Calculated properties

formula; symmetry; system; theory; remark; result; measured
ditungsten boride; I4/mcm; manganese dopant on a tungsten site, site fraction 1/16; DFT (PBEsol); -; "density of states within about 0.4 eV of the Fermi level 0.548 states/eV per atom; spin polarisation near the Fermi level -2.59 %; net spin moment of the cell 1.611 μB; largest spin moment on one atom 1.505 μB"; -
Al5P3As2 (100); Imm2; 7.9 Å slab; DFT (PBEsol); -; surface energy 0.9 J/m²; -
HfSSe; P3m1; neutral selenium-on-sulfur antisite defect, 27-atom simulation cell, with respect to the elemental phases; optB86b-vdW; doubtful: it includes the strain energy of another functional's geometry; formation energy 0.6 eV; -
indium monotelluride; I4/mcm; +1% biaxial strain in the (001) plane; DFT (PBEsol); -; "lattice constant a 8.416 Å; lattice constant c 6.998 Å"; unstrained InTe (B37, I4/mcm): a = 8.444, c = 7.136 Å
BaFe2Se3; Cmcm; neutral barium-site vacancy, 24-atom simulation cell, with respect to the elemental phases; DFT (PBE); doubtful: it includes the strain energy of another functional's geometry; formation energy 3.2 eV; -
Cd2SeS; P4/mmm; -; DFT (PBE); -; volume 22 Å³ per atom; -
manganese selenide; R-3m; antimony dopant on a selenium site, site fraction 1/14; DFT (PBEsol); -; substitution energy 1.9 eV; -
Mo4S3TeSe4; Pm; -; rev-vdW-DF2; doubtful; electron effective mass 0.62 electron masses; -
WTiO4; Pmmm; -; DFT (PBEsol); -; density of states within about 0.4 eV of the Fermi level 0.448 states/eV per atom; -
YLuO3; P-3m1; Ca substituting for Lu, 1 in 6; DFT (PBEsol); -; calculated gap between filled and empty levels 0.000 eV; -
ZrVNi4 (100); C2/m; 7.8 Å slab; DFT (PBEsol); -; "mean distance to the nearest neighbour 2.455 Å; distance between the film's outermost nuclei 6.274 Å; shortest distance between two atoms 2.402 Å"; -
α-Sr2CrO4; I4/mmm; -; DFT (PBEsol); -; "lattice constant a 3.751 Å; lattice constant c 12.52 Å; density 5.488 g/cm³; mean distance to the nearest neighbour 2.072 Å; shortest distance between two atoms 1.876 Å"; a = 3.819, c = 12.505 Å (powder XRD)
CaFe2PAs; I4mm; neutral P vacancy, 25-atom cell, from the pure elements; DFT (PBE); doubtful; formation energy 3.9 eV; -
In2SeS; R3m; -; PET-OMat-S (machine-learned potential); doubtful: it includes the strain energy of another functional's geometry; formation energy -0.5 eV per atom; -
Li4SiO4; P-1; neutral O vacancy (site 3 of 4), 54-atom cell, from the pure elements; DFT (PBEsol); doubtful: it includes the strain energy of another functional's geometry; formation energy 6.1 eV; -
β-silicon nitride (0001); -; 5.8 Å slab; HSE06@PBE; -; calculated band gap 3.8 eV; bulk Si3N4 (amorphous): band gap = 5.0 eV (stoichiometric)
TaMo (100); Cmmm; 11.2 Å slab; DFT (PBEsol); -; work function 4.0 eV; -
V2CN (110); P4/mmm; 6.2 Å slab; PET-OMAD-S (machine-learned potential); -; surface energy 1.0 J/m²; -
Ag3Cu3AlSn; Pm; zinc dopant on a copper site (site 1 of 3), site fraction 1/12; DFT (PBEsol); -; density of states within about 0.4 eV of the Fermi level 0.272 states/eV per atom; -
Ga4AlP2As3 (11-20); R3m; 3.9 Å slab; PET-OMat-S+D3(BJ) (machine-learned potential); -; surface energy 0.8 J/m²; -
Hf3TiC2N2; P4mm; sulfur dopant on a nitrogen site (next to 2 Hf and 4 Ti), site fraction 1/8; DFT (PBE); -; "lattice constant a 3.239 Å; lattice constant c 9.192 Å; mean distance from the doped site to its 6 nearest neighbours 2.477 Å; change in volume per atom 2.859 %"; -
K2Hg2BiSb; P-6m2; neutral bismuth-site vacancy, simulation box of 24 atoms; DFT (PBEsol); doubtful: the moment doesn't fit the electron count, so bands are partly filled on this k-mesh; "net spin moment of the cell 0.777 μB; largest spin moment on one atom 0.044 μB"; -
tetragonal tungsten disilicide (001); I4/mmm; 3.9 Å slab; PW91; doubtful: it includes the strain energy of another functional's geometry; surface energy 2.3 J/m²; -
CsRbPdHgI6; I-4m2; -; DFT (PBE); -; "density 4.838 g/cm³; mean distance to the nearest neighbour 2.998 Å; lattice constant a 8.624 Å; lattice constant c 11.88 Å; mean distance from Cs to its 12 nearest neighbours 4.289 Å; mean distance from Rb to its 12 nearest neighbours 4.289 Å"; -
Ag3Au; -; (111) slab, roughly 7 Å in thickness, outermost Ag sites occupied by Mg; DFT (PBE); -; work function 4.0 eV; -
VCoSi; Pnma; (010) surface, 7.0 Å film; r2SCAN meta-GGA; -; work function 4.8 eV; -
Sn2Ge3Si3; P1; Ga substituting for Si (site 4 of 6), 1 in 12; PET-OMat-S (machine-learned potential); -; substitution energy -0.2 eV; -
CoFe; Cmmm; -; DFT (PBE); -; formation energy 0.0 eV per atom; -
indium; -; (0001) slab, slab thickness of about 8 Å; DFT (PBEsol); -; work function 4.0 eV; -
InGa3As3Sb; Cm; -; r2SCAN meta-GGA; -; formation energy -0.4 eV per atom; -
CrMn2Se3; Immm; (100) surface, 7.4 Å film; PET-OMat-S (machine-learned potential); -; surface energy 0.6 J/m²; -
hafnium germanate; Cmmm; neutral germanium-site vacancy, 24-atom simulation cell, with respect to the elemental phases; DFT (PBE); -; formation energy 10.2 eV; -